DFT results

Q: What does DFT-LDA give for MAX-phase Hf2SnN?
A: The enthalpy of formation is -1.27 eV/atom.

Q: What does r2SCAN meta-GGA give for Sc2Zr3N4 (C2/m)?
A: The mass density is 5.87 g cm⁻³, the formation energy ΔEcp relative to the most competing phases is 58 meV per atom, the E_coh is 6.75 eV/atom and the total DOS at the Fermi energy is 0.31 per eV per atom.

Q: What does G0W0 from r²SCAN (with r²SCAN's spin-orbit coupling added) give for tetragonal Ga4GeSb2Te (I-42m)?
A: The calculated Eg^dir (G0W0+SOC) is 0.61 eV and the calculated energy difference between the lowest direct and fundamental quasiparticle gaps (G₀W₀ including spin–orbit coupling) is 0.00 eV.

Task: estimate the r2SCAN meta-GGA result for hexagonal PrZn5 (P6/mmm) (remark: 4f levels left out).
Answer: calculated bandgap 0.00 eV

Q: What does r²SCANh give for orthorhombic ZrMoO5 (Pnma)?
A: The net spin moment is 0.00 μB per atom.

Task: estimate the r2SCAN meta-GGA result for thortveitite (Sc2Si2O7) (C2/m).
Answer: r2SCAN phonon thermal conductivity κph in the direction of best heat conduction at 300 K 9.84 W/mK

Q: What does r2SCAN meta-GGA give for rhombohedral La2Pd3Si (10-11) (R-3m)?
A: The workfunction is 2.71 eV.

Task: estimate the r2SCAN meta-GGA result for tetragonal Sr5Ni2Sb (I4/mcm).
Answer: enthalpy of formation -0.33 eV/atom

Task: estimate the r²SCAN+rVV10 result for the (10-2) surface of B2F4 (P21/c).
Answer: surface formation energy 0.16 J/m^2

Q: What does isotropic Eliashberg theory in r²SCAN give for KPd2In3 (Cmcm)?
A: The Tc (iso. Eliashberg, r2SCAN, incl. any SOC correction) is 0.2 K.

Task: estimate the r2SCAN meta-GGA result for Zn2SiO4-III (Pnma).
Answer: ion-clamped dielectric constant (r²SCAN) 3.00

Task: estimate the Boltzmann equation in the hybrid HSE06 result for cubic ZrAuIn (F-43m).
Answer: coherence (tunnelling) conductivity normalised to total κL at 300 K (HSE06 + BTE) 0.49 %, highest-to-lowest directional ratio of lattice thermal conductivity κl at 300 K obtained by solving the BTE with HSE06 1.00, LTC in the most thermally resistive direction at 300 K from the phonon Boltzmann equation at the HSE06 level 13.61 W/mK, average phonon broadening relative to mode frequency at 300 K from the BTE with the HSE06 hybrid functional 0.48 % and directionally averaged HSE06 κL at 300 K 13.6 W/mK

Q: What does r2SCAN meta-GGA give for the (100) surface of Tl2Cu2SnTe4 (Fmm2) (remark: perhaps lowered by a distortion)?
A: The surface formation energy is 0.17 J/m^2.

Q: What does r2SCAN meta-GGA give for tetragonal ordered MgTe0.75Se0.25 (P-4m2)?
A: The calculated Kane parameter Ep for the transition across the lowest direct bandgap is 3.97 eV.

When GaAl2N3 (alloy, P63mc) is measured, the band gap is 4.87 eV (film, optical transmittance and reflectance).
Task: estimate the TASK result for monoclinic GaAl2N3 (Cm).
Answer: calculated bandgap 4.69 eV

Task: estimate the AMSET without the carriers' screening of phonons (r²SCAN's bands fitted to HSE06's, with spin-orbit coupling) result for orthorhombic Ta2Ni3S8 (Pbam).
Answer: fraction of hole scattering due to polar phonons in the pure crystal at 300 K 84 %, thermoelectric power factor (PF) anisotropy ratio, best/worst axis, with hole doping optimized for the best axis (AMSET, T = 300 K) 68.8, maximum p-type power factor along the best axis at 300 K from AMSET 38.1 μW/(cm K²), σ (p = 10¹⁹ cm⁻³, 300 K, AMSET) 35 S/cm and AMSET-calculated mobility at 300 K for a hole concentration of 10¹⁹ cm⁻³ 22 cm²/Vs

Task: estimate the r²SCAN, from the optical spectrum result for hexagonal Sc5MgIn3 (P63/mcm).
Answer: Drude plasma energy ħω_p 1.77 eV

Task: estimate the a model fitted to full electron-phonon transport (PBEsol, on bands fitted to HSE06's, with spin-orbit coupling) result for cubic AlSb (F-43m).
Answer: optimal orientation-averaged p-type S²σ from a model fitted to full e-ph matrix elements 25 μW/(cm K²)

Task: estimate the r2SCAN meta-GGA result for Cu2ZnIn2S5 (Cm).
Answer: LTC in the direction of easiest heat flow at 300 K from the phonon Boltzmann equation at the r2SCAN level 8.69 W/mK and relative increase in r²SCAN κ_lat at T = 300 K on removing phonon-isotope scattering 0.55 %

Q: What does r2SCAN meta-GGA give for tetragonal FeZn (P4/mmm)?
A: The elastic shear modulus is 55 GPa and the Young's modulus is 147 GPa.

Task: estimate the HSE06 hybrid DFT result for tetragonal Ba4Hf3O10 (I4/mmm) (temperature: 300).
Answer: c-axis lattice thermal conductivity at 300 K from the Boltzmann transport equation with HSE06 2.44 W/mK

Q: What does r2SCAN meta-GGA give for orthorhombic CdSiN2 (Pna21) (temperature: 900)?
A: The κL along c at 900 K (r2SCAN-BTE) is 7.51 W/mK.

Task: estimate the r2SCAN meta-GGA result for orthorhombic Sc6Ni2Si (Immm).
Answer: net spin moment 0.00 μB per atom

Task: estimate the r²SCAN+rVV10 result for orthorhombic Na5WO4N (Cmc21).
Answer: enthalpy of formation -1.74 eV/atom

Experimentally, ScPtSn (P-62c) has a volume of 19.13 Å³/atom (diffraction).
Q: What does r2SCAN meta-GGA give for hexagonal ScPtSn (P-62c)?
A: The average volume per atom is 19.4 Å³/atom.

Q: What does r2SCAN meta-GGA give for orthorhombic Ti2BN (Cmcm)?
A: The mass density is 4.96 g cm⁻³, the formation energy ΔEcp relative to the most competing phases is 19 meV per atom, the E_coh is 6.53 eV/atom and the total DOS at the Fermi energy is 0.34 per eV per atom.

Q: What does strained cells' levels (r²SCAN, without spin-orbit coupling) give for BaIn2Sb4 (Pnma)?
A: The electron deformation potential is 2.3 eV.

Task: estimate the r2SCAN meta-GGA result for rhombohedral YBi3O6 (10-11) (R-3).
Answer: surface formation energy 0.45 J/m^2

Q: What does GGA-PBEsol give for hexagonal Li2BaPb3 (P6/mmm)?
A: The B0 is 32 GPa.

Q: What does an optimally tuned hybrid with spin-orbit coupling give for hexagonal Ca(SH)I (P63mc)?
A: The calculated bandgap is 6.11 eV.

Task: estimate the r2SCAN meta-GGA result for the (111) surface of Mn2BeB2 (Cmmm).
Answer: workfunction 5.03 eV

Q: What does phonons alone in r²SCAN, at 300 K give for tetragonal Hf3Te2 (I4/mmm)?
A: The r2SCAN electron mean free path at 300 K is 5.5 nm.